Calculated properties

Within LDA, hexagonal tantalum disilicide is found to have an atomic volume of 14 Å3/atom. Measurements on TaSi2 (P6222) find a volume of 14.47 Å³/atom (diffraction). Within PBEsol, spinel CuCrTiS4 in Imma ((100) plane strained biaxially by +0.5%) is found to have a magnetic moment per atom of 0.4 Bohr magnetons per atom. Within PBEsol, Ga6AlAs7 in R3m (ε_[1-100] = -3%, uniaxial) is found to have a mean transverse normal strain of 0.747 %. Mg2CdZn2O5 in Imm2 was studied in HSEsol, where its calculated smallest direct gap equals 2.357 eV.